Simulation summary

| compound | symmetry | case | method | remark | highest optical phonon frequency at Γ [cm⁻¹] | measured |
|---|---|---|---|---|---|---|
| niobium diarsenide (NbAs2) | C2/m, #12 | - | DFT-PBEsol | without LO-TO splitting | 294 | highest zone-centre phonon = 300 cm⁻¹ (monoclinic, single crystal, 10 K, polarized Raman scattering) |
| HfAsN | P4/nmm, #129 | - | PET-MAD-S 1.6 (machine-learned potential) | without LO-TO splitting | 667 | - |
| LaAuCu4 | F-43m | - | DFT-PBEsol | without LO-TO splitting | 254 | - |
| ordered LaTlS0.5Se1.5 | P3m1, #156 | on the lattice of Y2Tl2SSe3 | DFT-r2SCAN | without LO-TO splitting | 262 | - |
| Ba2N2Te | C2/m, #12 | - | DFT-HSE06 | without LO-TO splitting | 1653 | - |
| Cs2HfCl4Br2 | C2/m | +2% biaxial strain in the (100) plane | DFT-r2SCAN | without LO-TO splitting | 304 | - |
| Ta3MoAs4 | C2, #5 | - | DFT-r2SCAN | without LO-TO splitting | 276 | - |
| Cd2Mg2ZnSe5 | R3m | - | DFT-r2SCAN | without LO-TO splitting | 319 | - |
| ordered Mg0.75Hg0.25O | P-43m, #215 | - | WC | without LO-TO splitting | 509 | - |
| ScRh2NiB | P4/mmm, #123 | +3% biaxial strain in the (110) plane | DFT-HSE06 | without LO-TO splitting | 550 | - |
| Mo4GeSn3 | P-6m2 | - | DFT-PBEsol | without LO-TO splitting | 269 | - |
| ordered Sn0.75Ge0.25O2 | P-4m2, #115 | +2% biaxial strain in the (110) plane, other dimensions held | r2SCAN+D3(BJ)-ATM | without LO-TO splitting | 754 | - |
| AuIrO2 | P63/mmc | - | DFT-HSE06 | without LO-TO splitting | 670 | - |
| Co2InGe2 | P-3m1 | - | PET-OMat-S (machine-learned potential) | without LO-TO splitting | 313 | - |
| B4N2PAs | P3m1, #156 | +0.75% shear strain between [11-20] and [0001] | DFT-PBEsol | without LO-TO splitting | 988 | - |
| ordered Mg0.25Cd0.75O | P-43m, #215 | +0.75% uniaxial strain along [110] | DFT-r2SCAN | without LO-TO splitting | 503 | - |
| Ti4ZnInN2 | P-6m2 | -3% uniaxial strain along [1-100], other dimensions held | DFT-r2SCAN | without LO-TO splitting | 636 | - |
| CaNb2O5 | Pmmn | - | DFT-r2SCAN | without LO-TO splitting | 823 | - |
| CaHOF | R3m, #160 | +1.6% biaxial strain in the (0001) plane | SevenNet-l3i5 (machine-learned potential) | without LO-TO splitting | 3505 | - |
| Cu2ZnGeTe4 | I-4 | -1% biaxial strain in the (001) plane | DFT-r2SCAN | without LO-TO splitting | 217 | - |
| YBS3 | C2/m | +2.25% biaxial strain in the (001) plane, other dimensions held | DFT-r2SCAN | without LO-TO splitting | 652 | - |
| VMoIrCu | Pmmm, #47 | - | HSEsol | without LO-TO splitting | 284 | - |
| Fe2Pd | Fd-3m | - | DFT-PBEsol | without LO-TO splitting | 334 | - |
| Ba2AuP | Fm-3m, #225 | - | PBEsol+D3 | without LO-TO splitting | 153 | - |